First-principles data

Formula & Space group & Functional & Remark & Result & observed \\
\hline
In8SbPAs6 & Cm & PET-MAD-S 1.6 (machine-learned potential) & - & longitudinal sound velocity vl (polycrystalline) 3.967 km/s; S-wave velocity of the polycrystalline material 2.079 km/s; θD from elastic constants 225.8 K & - \\
IrCo3 & Pm-3m & PBEsol & - & longitudinal sound velocity vl (polycrystalline) 5.614 km/s; S-wave velocity of the polycrystalline material 3.351 km/s; θD from elastic constants 494.0 K & - \\
In3Al2AsP4 & Cm & SevenNet-0 (machine-learned potential) & - & longitudinal sound velocity vl (polycrystalline) 5.041 km/s; S-wave velocity of the polycrystalline material 2.682 km/s; θD from elastic constants 307.3 K & - \\
zinc-blende GaP & F-43m & PBEsol+D3 & - & longitudinal sound velocity vl (polycrystalline) 6.180 km/s; S-wave velocity of the polycrystalline material 3.492 km/s; θD from elastic constants 423.9 K & longitudinal speed of sound = 6.32 km/s (298 K), transverse speed of sound = 3.75 km/s, Debye temperature = 446 K (300 K) \\
GaAl5As4Sb2 & Cm & PBE & - & longitudinal sound velocity vl (polycrystalline) 5.143 km/s; S-wave velocity of the polycrystalline material 2.970 km/s; θD from elastic constants 333.2 K & - \\
Si3C & Imm2 & PBEsol & - & longitudinal sound velocity vl (polycrystalline) 9.193 km/s; S-wave velocity of the polycrystalline material 5.194 km/s; θD from elastic constants 701.4 K & - \\
In4HgMgS8 & F-43m & PBEsol & - & longitudinal sound velocity vl (polycrystalline) 4.539 km/s; S-wave velocity of the polycrystalline material 2.162 km/s; θD from elastic constants 256.0 K & - \\
GaIn3Sb4 & P-43m & PET-OMat-S+D3(BJ) (machine-learned potential) & - & longitudinal sound velocity vl (polycrystalline) 3.501 km/s; S-wave velocity of the polycrystalline material 1.827 km/s; θD from elastic constants 188.9 K & - \\
Ga5InP3As3 & P31m & PET-OMat-S (machine-learned potential) & - & longitudinal sound velocity vl (polycrystalline) 4.923 km/s; S-wave velocity of the polycrystalline material 2.853 km/s; θD from elastic constants 330.6 K & - \\
GaIn3As2Sb2 & Fmm2 & PET-MAD-S 1.6 (machine-learned potential) & - & longitudinal sound velocity vl (polycrystalline) 3.862 km/s; S-wave velocity of the polycrystalline material 2.111 km/s; θD from elastic constants 225.5 K & - \\
zinc-blende GaAs & - & PBE+D3 & - & longitudinal sound velocity vl (polycrystalline) 4.976 km/s; S-wave velocity of the polycrystalline material 2.914 km/s; θD from elastic constants 334.3 K & longitudinal speed of sound = 5150 m/s, transverse speed of sound = 3.35 km/s (single crystal, 300 K, piezoelectrically active shear mode), Debye temperature = 344 K (0 K) \\
fcc Au & - & PET-OMAD-S (machine-learned potential) & - & longitudinal sound velocity vl (polycrystalline) 3.089 km/s; S-wave velocity of the polycrystalline material 0.954 km/s; θD from elastic constants 126.0 K & longitudinal speed of sound = 3240 m/s (293 K, hard drawn), transverse speed of sound = 1.194 km/s, Debye temperature = 162.3 K (compiled low-temperature limit) \\
MgCdCr4Se8 & F-43m & PBEsol & - & longitudinal sound velocity vl (polycrystalline) 4.472 km/s; S-wave velocity of the polycrystalline material 2.156 km/s; θD from elastic constants 259.4 K; hole conductivity effective mass (directional harmonic mean) 1.564 mₑ & - \\
SiCO4 & C2221 & PBEsol & - & longitudinal sound velocity vl (polycrystalline) 7.005 km/s; S-wave velocity of the polycrystalline material 4.749 km/s; θD from elastic constants 712.1 K & - \\
Ag8LiNaCl10 & P-1 & GFN1-xTB (tight binding) & doubtful: it relaxed to a cell whose proportions differ from the given one's by over 8% & longitudinal sound velocity vl (polycrystalline) 3.397 km/s; S-wave velocity of the polycrystalline material 1.352 km/s; θD from elastic constants 168.7 K & - \\
Ga2In2SbP3 & Cmm2 & LDA & - & longitudinal sound velocity vl (polycrystalline) 4.813 km/s; S-wave velocity of the polycrystalline material 2.656 km/s; θD from elastic constants 305.1 K & - \\
In3AlSbAs3 & R3m & MACE-MPA-0 (machine-learned potential) & - & longitudinal sound velocity vl (polycrystalline) 4.014 km/s; S-wave velocity of the polycrystalline material 2.080 km/s; θD from elastic constants 224.3 K & - \\
rock-salt LiBr & Fm-3m & PET-MAD-S 1.6 (machine-learned potential) & - & longitudinal sound velocity vl (polycrystalline) 3.861 km/s; S-wave velocity of the polycrystalline material 2.301 km/s; θD from elastic constants 277.3 K & longitudinal speed of sound = 3.62 km/s (at 298 K), transverse speed of sound = 2.07 km/s (at 298 K), Debye temperature = 340 K \\
AlInGa4P3As3 & P1 & r2SCAN & - & longitudinal sound velocity vl (polycrystalline) 5.523 km/s; S-wave velocity of the polycrystalline material 3.207 km/s; θD from elastic constants 376.0 K & - \\
Na4H3F & Pm-3m & PW91 & - & longitudinal sound velocity vl (polycrystalline) 5.735 km/s; S-wave velocity of the polycrystalline material 3.520 km/s; θD from elastic constants 484.4 K & - \\
Sn2SiGe & Imm2 & PET-OMat-S (machine-learned potential) & - & longitudinal sound velocity vl (polycrystalline) 4.343 km/s; S-wave velocity of the polycrystalline material 2.548 km/s; θD from elastic constants 273.9 K & - \\
Al2In4P2As3Sb & P1 & PET-MAD-S 1.6 (machine-learned potential) & - & longitudinal sound velocity vl (polycrystalline) 4.565 km/s; S-wave velocity of the polycrystalline material 2.500 km/s; θD from elastic constants 278.4 K & - \\
zinc-blende CdTe & F-43m & revPBE+D3(BJ) & - & longitudinal sound velocity vl (polycrystalline) 3.214 km/s; S-wave velocity of the polycrystalline material 1.467 km/s; θD from elastic constants 151.7 K & longitudinal speed of sound = 3.35 km/s (zincblende), transverse speed of sound = 1.7 km/s (zincblende, 300 K), Debye temperature = 160 K (zincblende, calorimetric, low-temperature limit) \\
Sn3Si5Ge4 & P31m & GFN1-xTB (tight binding) & - & longitudinal sound velocity vl (polycrystalline) 4.869 km/s; S-wave velocity of the polycrystalline material 2.441 km/s; θD from elastic constants 277.7 K & - \\
Mg2SiGeO6 & Cm & PBEsol & - & longitudinal sound velocity vl (polycrystalline) 7.687 km/s; S-wave velocity of the polycrystalline material 4.407 km/s; θD from elastic constants 666.0 K & - \\
Sn2Si3Ge11 & Pm & SevenNet-l3i5 (machine-learned potential) & - & longitudinal sound velocity vl (polycrystalline) 4.428 km/s; S-wave velocity of the polycrystalline material 2.356 km/s; θD from elastic constants 269.9 K & - \\
zinc-blende HgTe & - & r²SCAN+D3(BJ)-ATM & doubtful & longitudinal sound velocity vl (polycrystalline) 2.745 km/s; S-wave velocity of the polycrystalline material 1.261 km/s; θD from elastic constants 129.3 K & longitudinal speed of sound = 2.76 km/s (298 K), Debye temperature = 143 K (cubic) \\
CuFe & P4/mmm & PBEsol & - & longitudinal sound velocity vl (polycrystalline) 5.367 km/s; S-wave velocity of the polycrystalline material 2.657 km/s; θD from elastic constants 396.0 K & - \\
In5AlP2As3Sb & P1 & PET-MAD-S 1.6 (machine-learned potential) & - & longitudinal sound velocity vl (polycrystalline) 4.337 km/s; S-wave velocity of the polycrystalline material 2.344 km/s; θD from elastic constants 258.1 K & - \\
LiNaS & F-43m & PBE & - & longitudinal sound velocity vl (polycrystalline) 5.431 km/s; S-wave velocity of the polycrystalline material 2.729 km/s; θD from elastic constants 335.9 K & - \\
Al2GaInSc8N12 & P-1 & PBE & - & longitudinal sound velocity vl (polycrystalline) 8.741 km/s; S-wave velocity of the polycrystalline material 5.115 km/s; θD from elastic constants 759.8 K & - \\
Sn2CdBeP4 & I-4 & PBE & - & longitudinal sound velocity vl (polycrystalline) 5.137 km/s; S-wave velocity of the polycrystalline material 2.939 km/s; θD from elastic constants 342.0 K & - \\